Simulation summary

Formula; Space group; System; Method; Remark; Result; lab value
trigonal Br₂ClK₃; P3m1, No. 156; ordered P3m1 structure with 12% unlike-atom pairs; PBE+D3(BJ); -; calculated band gap 4.4 eV; -
rock-salt PbTe; Fm-3m; at 0.5 GPa; DFT-PBE; -; calculated band gap 0.7 eV; PbTe (rock salt, Fm-3m) at ambient pressure: band gap = 0.32 eV (300 K)
ScMg2TaO6; Fm-3m; -; PBEsol0; -; calculated smallest direct gap 3.049 eV; -
orthorhombic Ge₃Si₅; Cmm2, No. 35; under an applied pressure of 6 GPa; DFT-HSE06; -; calculated band gap 0.9 eV; -
B1 InN; -; under biaxial strain of +2.4% in the (001) plane; RPBE; -; lowest optical phonon at the zone centre (negative if imaginary) 149.7 cm⁻¹; -
tetragonal KO₆YZr₂; P4/mmm, No. 123; -; DFT-PBE; doubtful; hole mass (harmonic mean over directions) 1.329 m_e; -
VMoI6; P-31m; -; r²SCAN+rVV10; doubtful: it includes the strain energy of another functional's geometry; formation energy -0.8 eV per atom; -
tetragonal BrClCs₂; P4/mmm, No. 123; -; DFT (LDA); -; volume 34 Å³ per atom; -
trigonal Ge₄Si₃Zr; P3m1, No. 156; -; DFT-PBEsol; -; formation energy 0.2 eV per atom; -
GeSSe; -; sheet, -1.6% biaxial strain in its plane; DFT-r2SCAN; -; "energy relative to the unstrained cell 7.245 meV/atom; mean in-plane stress, positive in tension -2.039 N/m"; -
orthorhombic GaIn₂PSb₂; Imm2, No. 44; [100]–[001] shear strain: +1.8%; PET-OMat-S (machine-learned potential); without LO-TO splitting; highest zone-center phonon 287 cm⁻¹; -
cubic Cd₂Mg; Fd3̄m, No. 227; -; DFT-r2SCAN; -; volume 22 Å³ per atom; -
YIn2GaN4; Pmm2; -; DFT-PBE; -; volume 13 Å³ per atom; -
rhombohedral AgBiSe₂; -; -; PET-MAD-S 1.6 (machine-learned potential); -; volume 25 Å³ per atom; volume = 24.77 Å³/atom (diffraction)
tetragonal Cd₂SSe; P4̄m2, No. 115; under biaxial strain of +1.5% in the (001) plane; PET-OMat-S (machine-learned potential); -; lowest optical phonon at the zone centre (negative if imaginary) 49.57 cm⁻¹; -
AsNbSe₄; -; 2D form, using the AsNbS₄ cell parameters; DFT-r2SCAN; -; density of states within about 0.2 eV of the Fermi level 0.248 states/eV per atom; -
trigonal SSeZr; P3m1, No. 156; -; GFN1-xTB (tight binding); doubtful: it relaxed to a cell whose proportions differ from the given one's by over 8%; calculated smallest direct gap 0.267 eV; -
Mo6Cu7; R-3m; +2% biaxial strain in the (0001) plane; LDA (VWN); -; density of states within about 0.4 eV of the Fermi level 0.831 states/eV per atom; -
orthorhombic CMoNTi₃; Imm2, No. 44; -1.5% [010] uniaxial strain; DFT-PBEsol; -; "density of states within about 0.2 eV of the Fermi level 0.522 states/eV per atom; energy relative to the unstrained cell 3.282 meV/atom; uniaxial stress, positive in tension -5.135 GPa"; -
ilmenite-type LiNbO₃; R3̄, No. 148; under biaxial strain of -1.2% in the (101̄0) plane; DFT-PBEsol; doubtful; hole mass (harmonic mean over directions) 1.691 m_e; -
AlB3N3P; Imm2; -; GFN1-xTB (tight binding); without LO-TO splitting; highest zone-center phonon 1148 cm⁻¹; -
trigonal MoS₃SeW; P3m1, No. 156; +1.6% (0001) biaxial strain, out-of-plane dimension fixed; PET-OMat-S+D3(BJ) (machine-learned potential); -; "energy relative to the unstrained cell 7.448 meV/atom; mean in-plane stress, positive in tension 4.017 GPa"; -
rhombohedral Cl₆LiNb; R3̄, No. 148; ε = -2.4% along [0001], all other strain components zero; PET-OMat-S (machine-learned potential); -; "energy relative to the unstrained cell 1.398 meV/atom; uniaxial stress, positive in tension -0.755 GPa"; -
In₄SSe₃; -; 2D form, biaxially strained in plane by +2.4%; DFT-r2SCAN; -; electron effective mass 0.20 electron masses; -